According to DFT (PBEsol), NaLiPdF6 [P312] has a volume of 12.8 Å³ per atom. At the LAK level, CaRh2GaSi [I4mm] (at 15 GPa) shows a volume of 16.2 Å³ per atom. According to DFT (PBEsol), CaGa3 [Pm-3m] has a volume of 19.3 Å³ per atom. At the rev-vdW-DF2 level, As2Se3 [P-3m1] shows a volume of 24.1 Å³ per atom. As measured, As2Se3 (P21/c) has a volume of 25.93 Å³/atom (diffraction). At the r2SCAN+D3(BJ) level, Na3Cd2Cl7 [I4/mmm] shows a volume of 26.4 Å³ per atom. According to DFT (PBEsol), PdAuIn4 [P4/mmm] has a volume of 22.2 Å³ per atom. At the DFT (LDA) level, PbMgSnHgTe4 [P2/m] shows a volume of 28.8 Å³ per atom. At the B1WC level, MgP [I4/mmm] shows a volume of 23.9 Å³ per atom.